Simulation summary

tetragonal TaP (I4$_1$md) (-3.6% uniaxial strain along [001], other dimensions held) was studied in DFT (PBEsol), where its calculated E$_g$ equals 0.00 eV. Measurements on unstrained TaP (I41md) find a band gap of 0 eV (metallic, no gap). Within HSE03, Ba3PbSn2O9 (P-3m1) is found to have a calculated E$_g$ of 1.23 eV. Within hybrid DFT (HSE06), tetragonal ordered Sc$_{0.5}$Al$_{0.5}$N (P4/mmm) (+3.6% biaxial strain in the (001) plane, other dimensions held) is found to have a calculated E$_g$ of 1.93 eV. Within HISS, rhombohedral ordered AlAs$_{0.8}$Sb$_{0.2}$ (R3m) is found to have a calculated E$_g$ of 1.40 eV. Within DD-RSH-CAM, monoclinic ordered ZnSiPSb$_{0.5}$As$_{0.5}$ (C2) is found to have a calculated E$_g$ of 1.48 eV. Within GW (G₀W₀@r2SCAN), rhombohedral Cd$_3$SnS$_3$Te (R3m) is found to have a calculated E$_g$ of 2.08 eV. hexagonal FeGa$_2$Si (P6$_3$/mmc) (-1.2% biaxial strain in the (0001) plane) was studied in hybrid DFT (HSE06), where its calculated E$_g$ equals 0.00 eV. trigonal SrMg$_2$N$_2$ (P-3m1) (+2% biaxial strain in the (0001) plane) was studied in r2SCAN0, where its calculated E$_g$ equals 3.90 eV. Within revPBE0, rutile GeO$_2$ (+0.8% uniaxial strain along [001]) is found to have a calculated E$_g$ of 4.38 eV. As measured, unstrained GeO2 (rutile, P42/mnm) has a band gap of 4.68 eV. Within DFT (r2SCAN), tetragonal Li$_2$AlH$_5$ (P4/mmm) is found to have a calculated E$_g$ of 1.97 eV. Within hybrid DFT (HSE06), CaBi2ZrO6 (R3) (at 6 GPa) is found to have a calculated E$_g$ of 4.19 eV. tetragonal AgBiOTe (P4/nmm) was studied in HISS+SOC, where its calculated E$_g$ equals 0.55 eV.